DFT results

Compound & Space group & Method & Volume [A^3/atom] & experiment \\
\hline
AlB2-type ErSi$_2$ & - & optB86b-vdW & 18.5 & - \\
U$_3$Si & I4/mcm & DFT-r2SCAN & 19.1 & volume = 19.77 Å³/atom (diffraction) \\
Pd2ZrSn & Fm-3m & DFT-r2SCAN & 18.0 & - \\
rock-salt VO & Fm-3m & DFT-HSE06 & 9.8 & volume = 8.57 Å³/atom (diffraction) \\
Na2ZnSn2S6 & Fdd2 & LAK & 26.2 & volume = 25.28 Å³/atom (293 K, diffraction) \\
chalcopyrite CdGeP2 & I-42d & revTPSS & 22.5 & volume = 22.15 Å³/atom (diffraction) \\
NbNi3 & Pmmn & r²SCAN+D4 & 11.9 & volume = 12.32 Å³/atom (diffraction) \\
rhombohedral SbI$_3$ & - & rVV10 & 41.8 & volume = 42.20 Å³/atom (diffraction) \\